Sr2H3I (P-3m1), neutral H vacancy (12-fold site), 24-atom cell / HSE06 hybrid DFT / calculated widest DOS gap near the Fermi level E_F: 2.109 eV / calculated highest occupied to lowest unoccupied eigenvalue gap: 0.410 eV / total spin magnetic moment of the cell: 0.998 μ_B / largest local magnetic moment (spin contribution): 0.026 μ_B
wolframite-type zinc tungstate / DFT-LDA / calculated widest DOS gap near the Fermi level E_F: 2.786 eV / calculated highest occupied to lowest unoccupied eigenvalue gap: 2.786 eV
RbNaH2O2 (Pm, #6) / DFT (PBE) / calculated widest DOS gap near the Fermi level E_F: 2.534 eV / calculated highest occupied to lowest unoccupied eigenvalue gap: 2.534 eV
tungsten disulfide, two-dimensional (2D) nanosheet, with -2% equibiaxial strain applied in the sheet plane / DFT (PBE) / calculated widest DOS gap near the Fermi level E_F: 1.906 eV / calculated highest occupied to lowest unoccupied eigenvalue gap: 1.906 eV
BaSrTi2O6 (Cm) / DFT (PBE) / calculated widest DOS gap near the Fermi level E_F: 2.086 eV / calculated highest occupied to lowest unoccupied eigenvalue gap: 2.086 eV [observed: Ba0.5Sr0.5TiO3 (alloy, Pm-3m): optical gap 3.05 eV (film, spin-coated at 5500 rpm on Si, annealed at 850 C, Tauc plot from reflectance)]
Hf2N2S (P-3m1, #164), Ti_Hf center, 1 of 12 replaced / DFT (PBEsol) / calculated widest DOS gap near the Fermi level E_F: 0.637 eV / calculated highest occupied to lowest unoccupied eigenvalue gap: 0.637 eV
Pb3S2Te (P-3m1) / r2SCAN meta-GGA / calculated widest DOS gap near the Fermi level E_F: 0.825 eV / calculated highest occupied to lowest unoccupied eigenvalue gap: 0.825 eV
layered hexagonal AlN (P63/mmc) / r2SCAN meta-GGA / calculated widest DOS gap near the Fermi level E_F: 4.017 eV / calculated highest occupied to lowest unoccupied eigenvalue gap: 4.017 eV [observed: AlN (wurtzite, P63mc): band gap 6.2 eV (300 K, direct)]
HfTiSi2O8 (I-4m2, #119), N_O center (site 2 of 2), 1 of 24 replaced / DFT-LDA / calculated widest DOS gap near the Fermi level E_F: 1.483 eV / calculated highest occupied to lowest unoccupied eigenvalue gap: 0.242 eV
InAl3N4 (P3m1), neutral O interstitial, 32-atom cell / PBE0 / calculated widest DOS gap near the Fermi level E_F: 3.281 eV / calculated highest occupied to lowest unoccupied eigenvalue gap: 3.281 eV
θ-alumina, Si_Al center (4-fold site), 1 of 12 replaced / DFT (PBE) / calculated widest DOS gap near the Fermi level E_F: 4.127 eV / calculated highest occupied to lowest unoccupied eigenvalue gap: 0.000 eV [observed: undoped Al2O3 (θ, C2/m): band gap 7.4 eV]
Na2ZnHfO4 (C2/m, #12), La_Hf center, with 25% lanthanum / DFT-LDA / calculated widest DOS gap near the Fermi level E_F: 2.915 eV / calculated highest occupied to lowest unoccupied eigenvalue gap: 0.000 eV
CdZnW2O8 (P2, #3), neutral v_O center (site 1 of 4), calculated in a cell of 24 atoms / DFT (PBEsol) / calculated widest DOS gap near the Fermi level E_F: 1.407 eV / calculated highest occupied to lowest unoccupied eigenvalue gap: 1.407 eV
MgCdSe2 (I-42d, #122), Sb_Se center, 1 of 16 replaced / PBE0 (remark: doubtful) / calculated widest DOS gap near the Fermi level E_F: 1.159 eV / total spin magnetic moment of the cell: 1 μ_B / largest local magnetic moment (spin contribution): 0.309 μ_B
W2Mo2S3Se5 (Pm, #6), neutral v_S center (site 1 of 3), calculated in a cell of 24 atoms / PBE+D3(BJ) / calculated widest DOS gap near the Fermi level E_F: 0.561 eV / calculated highest occupied to lowest unoccupied eigenvalue gap: 0.561 eV
tantalum pentoxide (Cmmm, #65) / PBE0@PBE / calculated widest DOS gap near the Fermi level E_F: 4.645 eV / calculated highest occupied to lowest unoccupied eigenvalue gap: 4.645 eV [observed: Ta2O5 (phase not stated): band gap 4.0 eV (n-type)]
K2NaCl3 (P-3m1, #164), +1.5% biaxial epitaxial strain on (0001), i.e. {111} referred to the cubic parent cell / PBEsol+D3(BJ) / calculated widest DOS gap near the Fermi level E_F: 5.076 eV / calculated highest occupied to lowest unoccupied eigenvalue gap: 5.076 eV
AlSnN2H (P-6m2), neutral Al-on-Sn antisite, 30-atom cell / HSE06 hybrid DFT / calculated widest DOS gap near the Fermi level E_F: 0.674 eV / calculated highest occupied to lowest unoccupied eigenvalue gap: 0.000 eV / largest local magnetic moment (spin contribution): 0.119 μ_B
Sn2S3Se (Ima2) / HSE06 hybrid DFT / calculated widest DOS gap near the Fermi level E_F: 1.602 eV / calculated highest occupied to lowest unoccupied eigenvalue gap: 1.602 eV
gallium nitride, Al_Ga center, 1 of 18 replaced / HSE06@PBE / calculated widest DOS gap near the Fermi level E_F: 3.325 eV / calculated highest occupied to lowest unoccupied eigenvalue gap: 3.325 eV [observed: undoped GaN (wurtzite, P63mc): band gap 3.5 eV (300 K)]
trirutile magnesium antimonate, neutral O_i center, calculated in a cell of 36 atoms / AM05 / calculated widest DOS gap near the Fermi level E_F: 1.525 eV / calculated highest occupied to lowest unoccupied eigenvalue gap: 1.525 eV [observed: undoped MgSb2O6 (P42/mnm): optical gap 4.3 eV (powder, optical)]
In5AlN6 (P3m1, #156), neutral v_N center (site 5 of 6), calculated in a cell of 36 atoms / DFT (PBEsol) / calculated widest DOS gap near the Fermi level E_F: 0.453 eV / calculated highest occupied to lowest unoccupied eigenvalue gap: 0.000 eV
SnSiO4 (Cmmm), under +0.8% of biaxial strain in the (001) plane ({001} on the underlying tetragonal axes) / r2SCAN meta-GGA / calculated widest DOS gap near the Fermi level E_F: 2.713 eV / calculated highest occupied to lowest unoccupied eigenvalue gap: 2.713 eV
PbSi2N4 (I-42d, #122), Sb_Pb center, 1 of 4 replaced / HSE06+D3(BJ) (remark: doubtful: the moment doesn't fit the electron count, so bands are partly filled on this k-mesh) / calculated widest DOS gap near the Fermi level E_F: 1.056 eV / calculated highest occupied to lowest unoccupied eigenvalue gap: 0.000 eV / total spin magnetic moment of the cell: 0.748 μ_B / largest local magnetic moment (spin contribution): 0.157 μ_B
InAlS3 (R-3, #148), Ga_Al center, 1 of 6 replaced / DFT (PBE) (remark: doubtful) / calculated widest DOS gap near the Fermi level E_F: 1.048 eV
K4BePAs (R3m, #160), neutral v_As center, calculated in a cell of 28 atoms / PBE+D3 (remark: doubtful: a missing or small moment may come from starting with too little spin, or none) / calculated widest DOS gap near the Fermi level E_F: 1.235 eV / calculated highest occupied to lowest unoccupied eigenvalue gap: 0.000 eV
YAlO3 (R32), neutral Al vacancy, 40-atom cell / r2SCAN+D3(BJ)-ATM / calculated widest DOS gap near the Fermi level E_F: 4.316 eV / calculated highest occupied to lowest unoccupied eigenvalue gap: 0.074 eV
GaAlO3 (Cm), N substituting for O (next to 1 Al and 2 Ga), 1 in 18 / HSE06@PBE / calculated widest DOS gap near the Fermi level E_F: 3.432 eV / calculated highest occupied to lowest unoccupied eigenvalue gap: 3.432 eV / total spin magnetic moment of the cell: 1 μ_B / largest local magnetic moment (spin contribution): 0.291 μ_B [observed: GaAlO3 (alloy, R-3c): band gap 6.45 eV (film, XPS energy-loss onset)]
CdZn3Se2Te2 (Pm, #6), P_Se center (next to 1 Cd and 3 Zn), 1 of 8 replaced / DFT (PBEsol) / calculated widest DOS gap near the Fermi level E_F: 0.681 eV / calculated highest occupied to lowest unoccupied eigenvalue gap: 0.000 eV
Ge3Si3N8 (Pm) / HSE06 hybrid DFT / calculated widest DOS gap near the Fermi level E_F: 4.934 eV / calculated highest occupied to lowest unoccupied eigenvalue gap: 4.934 eV
w-boron nitride, neutral H_i center, calculated in a cell of 36 atoms / HSE06@PBE / calculated widest DOS gap near the Fermi level E_F: 3.224 eV / calculated highest occupied to lowest unoccupied eigenvalue gap: 2.563 eV / total spin magnetic moment of the cell: 1 μ_B / largest local magnetic moment (spin contribution): 0.150 μ_B [observed: undoped BN (phase not stated): band gap 6.4 eV (300 K, indirect)]
Cd5ZnSSe5 (Cm, #8) / HSEsol / calculated widest DOS gap near the Fermi level E_F: 1.419 eV / calculated highest occupied to lowest unoccupied eigenvalue gap: 1.419 eV